Calculated properties

Compound  Symmetry  System  Theory  Remark  Result  measured
orthorhombic VAg3Te4  Pmn21  iodine dopant on a tellurium site (I_Te) (site 3 of 3), 1 of 16 replaced  optB88-vdW  -  net spin moment of the cell 1 μB; largest spin moment on one atom 1.394 μB  -
monoclinic Zn6HgCdTe7Se  Cm  -  HSEsol  doubtful: it includes the strain energy of another functional's geometry  energy of mixing from CdHgZn6Te8 and CdHgZn6Se8 in the Cm structure 9.568 meV/atom  -
monoclinic AuAsO3  C2/m  -  SevenNet-l3i5 (machine-learned potential)  -  bulk modulus 100 GPa  -
monoclinic NbVO4  C2/c  nickel dopant on a vanadium site (Ni_V), 1 of 4 replaced  DFT-HSE06  doubtful  calculated widest gap near the Fermi level 0.958 eV  -
tetragonal VO  P4/nmm  -  mBEEF  -  volume 8.8 Å³ per atom  VO (Fm-3m): volume = 8.74 Å³/atom (diffraction)
Al2Zn2Sr  -  film with its surfaces parallel to the (100) planes, roughly 8 angstroms thick, using the ordered phase's crystallographic axes  DFT (LDA)  doubtful  density of states within about 0.2 eV of the Fermi level 0.465 states/eV per atom  -
cubic In2Pt  Fm-3m  hafnium dopant on an indium site (Hf_In), 1 of 16 replaced  SG4  -  density of states within about 0.4 eV of the Fermi level 0.452 states/eV per atom  -
orthorhombic CuMgCa  Pbcm  -  DFT-r2SCAN  -  lattice constant a 5.777 Å; lattice constant b 7.895 Å; lattice constant c 6.044 Å  -